Simulation summary

Formula & Space group & System & Functional & Result & experiment \\
\hline
Cu$_2$CdSiTeSe$_3$ & Cm & - & r2SCAN+rVV10 & average volume per atom 23.4 A^3/atom & - \\
PbTi$_2$O$_6$ & Pbcn & - & G0W0 from r2SCAN & bandgap calculated with G0W0 3.29 eV & - \\
CoZr15O32 & P1 & - & r²SCAN & net magnetic moment μ 0.00 μB per atom & - \\
ZrNiAl-type LaPdSn & - & (21$\bar{3}$1) surface & r²SCAN & surface energy γ 1.05 J m⁻² & - \\
Ag$_2$ZnIn$_2$S$_5$ & Cm & (010) surface & r2SCAN+rVV10 & ionization potential (IP) 5.68 eV & - \\
Ni3RhGe4 & Pm & - & r²SCAN & ΔH$_f$ -0.34 eV/atom & - \\
CdCu$_2$GeSeS$_3$ & #8 & interstitial magnesium & the study of a defect (r2SCAN, against HSE06's band edges) & ΔH$_f$ of the defect at E$_F$ = E$_{VBM}$ + E$_g$/2 in its most favorable growth limit 3.10 eV; formation energy of the interstitial with the Fermi level at midgap, referenced to the pure element 0.23 eV & - \\
Zr$_8$Ge$_7$MoO$_{32}$ & I$\bar{4}$ & - & PBEsol & calculated density 6.10 g cm⁻³; energy relative to competing phases 32 meV per atom & - \\
Ni$_2$SbAsO$_6$ & P$\bar{1}$ & (101) surface & r2SCAN+U+rVV10 & surface energy γ 0.99 J m⁻² & - \\
FeNi$_3$Be$_2$ & P4/mmm & - & r²SCAN & ΔH$_f$ -0.33 eV/atom & - \\
RbNbSBr$_4$ & C2 & (100) surface & r²SCAN & ionization potential (IP) 7.09 eV & - \\
Sc$_7$NbB$_{16}$ & P6/mmm & Nb in dilute solid solution & r²SCAN & solution energy E$_{sol}$ of the solute -3.09 eV; dissolution energy per dopant atom at saturation 0.05 eV; solute misfit volume ΔV -4.0 Å³ & - \\
Ir7Al & Fm-3m & (211) surface & r²SCAN & surface energy γ 2.83 J m⁻² & - \\
Fe$_4$CoAlB$_2$ & I4/mcm & - & r²SCAN & net magnetic moment μ 1.38 μB per atom & - \\
TaRu3 & Pm-3m & - & r²SCAN & calculated density 13.86 g cm⁻³; energy relative to competing phases 66 meV per atom; cohesive energy 6.89 eV/atom; total DOS at the Fermi energy 1.02 per eV per atom & - \\
SmMgAu & P$\bar{6}$2m & (11$\bar{2}$1) surface & the study of adsorption in HSE06+D4 (starting from r2SCAN's structures) & energy of adsorption of hydrogen from D4-corrected HSE06 -1.07 eV & - \\
Co$_2$ZnSi & P4/mmm & (103) surface, NM calculation & PBEsol & surface energy γ 2.16 J m⁻² & - \\
CaLa$_5$Sn$_3$ & Pnma & - & r²SCAN & average volume per atom 34.8 A^3/atom & - \\
carbon subsulfide (C$_3$S$_2$) & Cmce & - & G0W0 from r2SCAN & computed direct QP gap (G₀W₀+SOC) 3.63 eV; computed difference between the direct and fundamental band gaps (G0W0+SOC) 0.07 eV & - \\
YCuSb$_2$ & P4/nmm & - & r²SCAN & incompressibility 76 GPa & - \\
zinc arsenate (Zn$_3$(AsO$_4$)$_2$) & P2$_1$/c & - & r²SCAN & average volume per atom 13.3 A^3/atom & volume 13.25 Å³/atom (diffraction) \\
Ta$_6$C$_5$ & C2/m & - & r²SCAN & rigidity modulus 173 GPa; elastic modulus 433 GPa & - \\
HfSnO4 & P2/c & - & r²SCAN & self-trapping energy of the hole polaron 0.69 eV; depth of the hole polaron level 1.91 eV; STH level depth on oxygen 1.91 eV & - \\
Ta3Si2 & P4/mbm & (211) surface & r²SCAN & E$_{vac}$ − E$_F$ 4.25 eV & - \\